Ti₃NbC₄ [Cmmm] | RPBE (remark: −1.09 eV on another face) | adsorption energy of CO by RPBE -0.686 eV
AgCd2GaS4 [I-42m] | r2SCAN meta-GGA | density 4.70 g/cm³ | energy above competing phases 1 meV/atom | cohesive energy 3.18 eV/atom; vs expt.: AgCd2GaS4 (orthorhombic): density = 4.726 g/cm³ (X-ray density from lattice parameters)
BaPt [P63/mmc] | r2SCAN meta-GGA | volume 30.5 Å³/atom; vs expt.: volume = 30.01 Å³/atom (293 K, diffraction)
MgZnB₂O₅ [P1̄] | HSE06 hybrid DFT | formation energy -2.40 eV/atom